DFT results

Q: What does PET-OMat-S (machine-learned potential) give for PtAg2Au3 [P4mm]?
A: The c44 is 29.34 GPa.

Task: estimate the DFT (PBE) result for In2GaAlN4 [P3m1] (+1% (11-20) biaxial strain).
Answer: volume per atom 13.8 A^3/atom

Q: What does DFT (PBE) give for TaHg3 [Pm-3m]?
A: The formation energy from the elements is 0.44 eV/atom.

Task: estimate the DFT-LDA result for Sc2AlN3 [Immm] (ε_biax = +3% in the (001) plane, all other strains zero) (remark: doubtful).
Answer: conduction-band effective mass 0.31 m_0

Task: estimate the DFT (PBEsol) result for CdSnO3 [R32] (+1.5% (0001) biaxial strain).
Answer: ε_⊥ (normal to the (0001) plane) -1.436 %

Task: estimate the PET-OMAD-S (machine-learned potential) result for Na2CuInP2 [P-4m2].
Answer: shear modulus (VRH average) 21.63 GPa, aggregate Young's modulus Y (VRH) 55.79 GPa, c11 89.05 GPa, c12 32.86 GPa, c13 22.17 GPa and c33 70.80 GPa

Task: estimate the r2SCAN meta-GGA result for YScGaN3 [C2/m].
Answer: formation energy from the elements -1.38 eV/atom

Q: What does r2SCAN meta-GGA give for rock-salt PbTe [Fm-3m] (+1.2% [001] uniaxial strain) (remark: without LO-TO splitting)?
A: The maximum zone-center phonon frequency (no LO-TO splitting) is 30 1/cm.
Experiment gives unstrained PbTe (Fm-3m) a highest zone-centre phonon of 31.7 cm⁻¹ (a transverse optical mode, at 300 K).

Q: What does DFT (PBEsol) give for LiCaGa2 [F-43m]?
A: The density is 4.112 g/cc, the ⟨d_NN⟩ is 2.903 Å, the length of lattice vector a is 6.703 Å and the average Ga-site bond length (8 nearest neighbors) is 2.903 Å.

Q: What does r2SCAN meta-GGA give for W2O3Se3 [Cmm2] (at 4 GPa)?
A: The density is 6.294 g/cc, the ⟨d_NN⟩ is 2.032 Å and the mean first-shell distance at the Se site is 2.443 Å.

Task: estimate the PET-OMat-S (machine-learned potential) result for Al2AsBi [P3m1] (in the unit cell of Al2AsSb).
Answer: shear modulus (VRH average) 26.38 GPa, aggregate Young's modulus Y (VRH) 69.46 GPa, c11 98.08 GPa, c12 47.67 GPa, c13 39.86 GPa and c33 118.1 GPa

Q: What does DFT (PBE) give for YPb2TaO6 [Amm2] (+3% uniaxial strain along [010])?
A: The hole effective mass m_h* harmonically averaged over directions is 0.786 m_0, the total energy per atom referenced to zero strain is 4.580 meV atom⁻¹ and the applied uniaxial stress (σ > 0 for tension) is 2.970 GPa.

Q: What does DFT (PBEsol) give for Al3NiN [Pm-3m] (in the unit cell of Fe3NiN)?
A: The magnetization M is 0.00 μ_B/atom.

Task: estimate the r2SCAN meta-GGA result for ScInN2 [Pmn2_1] (uniaxial [001] strain of +2.4%, laterally clamped).
Answer: total energy per atom referenced to zero strain 4.811 meV atom⁻¹ and applied uniaxial stress (σ > 0 for tension) 4.264 GPa

Q: What does DFT (PBEsol) give for CoAg3 [Pmm2] (+1.5% [100] uniaxial strain) (remark: doubtful)?
A: The ⟨v_F⟩ is 2.513 10⁵ m/s.

Q: What does PET-OMat-S (machine-learned potential) give for Ba2SbI [P3m1]?
A: The bulk modulus is 18 GPa.

Task: estimate the HSE06@PBE result for Ga8P7As [R3].
Answer: calculated minimum direct energy gap 0.581 eV

Q: What does PET-OMat-S (machine-learned potential) give for TiWAl4 [F222]?
A: The volume per atom is 15.9 A^3/atom.

Task: estimate the DFT (PBE) result for YSc2N3 [C2/m] (+0.5% (100) biaxial strain).
Answer: volume per atom 12.7 A^3/atom

Task: estimate the DFT (PBE) result for MnZn3 [P4/mmm] (+0.75% (100) biaxial strain).
Answer: magnetization M 0.00 μ_B/atom

Task: estimate the GFN1-xTB (tight binding) result for AlB5N3P3 [Amm2] (at 3 GPa).
Answer: density of states within about 0.4 eV of the Fermi energy 0.236 states/eV per atom

Q: What does MACE-MPA-0+D3(BJ) (machine-learned potential) give for HgZnS2 [P6_3mc]?
A: The shear modulus (VRH average) is 20.26 GPa, the aggregate Young's modulus Y (VRH) is 55.12 GPa, the c11 is 89.62 GPa, the c12 is 53.20 GPa, the c13 is 45.93 GPa and the c33 is 128.2 GPa.

Task: estimate the DFT (PBEsol) result for a sheet of HfTiSe6 (remark: doubtful).
Answer: workfunction 5.15 eV

Q: What does DFT (PBEsol) give for TiMo2 [Fmmm] (ε_biax = +1.5% in the (010) plane, all other strains zero)?
A: The density of states within about 0.2 eV of the Fermi energy is 1.071 states/eV per atom, the ⟨v_F⟩ is 4.461 10⁵ m/s, the total energy per atom referenced to zero strain is 9.525 meV atom⁻¹ and the half-trace of the in-plane stress tensor (compression negative) is 6.893 GPa.

Q: What does DFT-LDA give for a two-dimensional (2D) nanosheet of CrBr3?
A: The ionization potential (IP) is 6.28 eV.

Task: estimate the rVV10 result for WZr2TiSi4 [Pm].
Answer: density of states within about 0.2 eV of the Fermi energy 0.577 states/eV per atom

Q: What does SevenNet-0 (machine-learned potential) give for Rb3AgO2 [R-3c]?
A: The c11 is 28.47 GPa, the c12 is 16.44 GPa, the c13 is 15.21 GPa, the c33 is 51.70 GPa and the c44 is 1.30 GPa.

Q: What does PBE+D3(BJ) give for Cs5RbI6 [P-3m1]?
A: The formation energy from the elements is -1.85 eV/atom.

Task: estimate the SevenNet-l3i5 (machine-learned potential) result for AuLi2AsSe4 [P-42m] (in the unit cell of AuLi2AsS4).
Answer: frequency of the lowest Γ-point optical mode (negative values denote imaginary frequencies) -42.51 1/cm

Q: What does PBE+D3(BJ) give for CO2 [Ima2] (+2% biaxial strain in the (010) plane, other dimensions held)?
A: The total energy per atom referenced to zero strain is 9.455 meV atom⁻¹ and the half-trace of the in-plane stress tensor (compression negative) is 7.913 GPa.

Task: estimate the rSCAN result for Ti2SiGe [P-6m2] (+2% (11-20) biaxial strain).
Answer: ⟨v_F⟩ 3.724 10⁵ m/s, total energy per atom referenced to zero strain 7.848 meV atom⁻¹ and half-trace of the in-plane stress tensor (compression negative) 3.110 GPa

Task: estimate the HSE06@PBE result for BaC2 [I4/mmm] (on the lattice of SrC2).
Answer: calculated minimum direct energy gap 2.370 eV